Simulation summary

Within CHGNet 0.3.0 (machine-learned potential), Au2Lu [I4/mmm] (lattice fixed to that of ScAu2) is found to have an elastic modulus C44 of 27.83 GPa and a VRH Poisson's ratio of 0.427.

Within DFT (PBEsol), Pd2GeSi [P4/mmm] is found to have an E_f of -0.36 eV atom⁻¹.

Within DFT (PBEsol), CuIr [P4/mmm] is found to have a compression modulus of 260 GPa.

Within DFT (PBEsol), HgNa2S2 [I4/mmm] is found to have a calculated bandgap energy of 1.54 eV.

AgAl [R-3m] (lattice fixed to that of AlCu) was studied in DFT (PBEsol), where its phonon-limited basal-plane resistivity at 300 K equals 4.897 uOhm cm, its phonon-limited resistivity along the c axis at 300 K equals 5.041 uOhm cm, its total EPC strength λ equals 0.254 and its 300 K electron mean free path equals 19.97 nm.

Within RPBE, AuIn2 [Fm-3m] (+3% biaxial strain in the (111) plane) (remark: doubtful) is found to have an elastic strain energy of 11.18 meV atom⁻¹.

Within DFT (PBEsol), ordered In0.5Al0.5N [R3m] (ε_biax = -1.6% in the (0001) plane) is found to have a unit cell dimension a of 3.248 Å, a unit cell dimension c of 16.53 Å, a theoretical density of 5.601 g/cm³, a mean distance to the closest neighbouring atom of 1.940 Å, a shortest N–neighbor distance in the first coordination shell of 1.857 Å and a longest N–neighbour distance in the first coordination sphere of 2.167 Å.

Within DFT (r2SCAN), CsO [Immm] (-1.2% biaxial strain in the (001) plane) is found to have a volume of 26.0 Å^3/atom. Experimentally, unstrained CsO (Immm) has a volume of 26.11 Å³/atom (diffraction).

Within DFT (r2SCAN), ordered RuGe0.5Si0.5 [P4/mmm] is found to have a frequency of the lowest Γ-point optical mode (negative values denote imaginary frequencies) of 115.4 cm⁻¹, a phonon-limited basal-plane resistivity at 300 K of 4.605 uOhm cm, a phonon-limited resistivity along the c axis at 300 K of 6.067 uOhm cm, a total EPC strength λ of 0.170 and a 300 K electron mean free path of 34.80 nm.

CN2VZr2 [I4mm] was studied in DFT (PBEsol) (remark: doubtful), where its DOS near EF (about ±0.2 eV) equals 0.545 states/eV per atom, its shear modulus (VRH average) equals 158.3 GPa, its Young's modulus (Voigt–Reuss–Hill average) equals 395.1 GPa, its elastic modulus C11 equals 466.1 GPa, its elastic modulus C12 equals 202.2 GPa and its elastic modulus C13 equals 114.8 GPa.

zinc-blende CdTe [F-43m] (at 1 GPa) was studied in DFT (r2SCAN), where its volume equals 34.2 Å^3/atom. Experimentally, CdTe (F-43m) at ambient pressure has a volume of 34.01 Å³/atom (diffraction).

PtRh [P4/mmm] was studied in DFT (PBEsol), where its polycrystalline longitudinal elastic wave velocity vl equals 5.156 km s⁻¹, its S-wave velocity of the polycrystalline material equals 2.691 km s⁻¹ and its Debye temperature ΘD from the average sound velocity equals 369.7 K.

Within TPSS, HfNi2 [Fd-3m] (lattice fixed to that of HfW2) (remark: doubtful) is found to have a DOS near EF (about ±0.2 eV) of 0.719 states/eV per atom.

Within DFT (PBEsol), wurtzite aluminum nitride is found to have a compression modulus of 202 GPa. Experiment gives AlN (P63mc) a bulk modulus of 207.9 GPa (hexagonal).

hexagonal La2O3 [P-3m1] (+1% uniaxial strain along [11-20]) was studied in DFT (PBEsol), where its average Poisson strain equals -0.414 %.

Within hybrid DFT (HSE06), NaI [Fm-3m] is found to have a calculated lowest direct bandgap of 4.647 eV. In experiments on it, the band gap is 5.9 eV (at an uncertain temperature).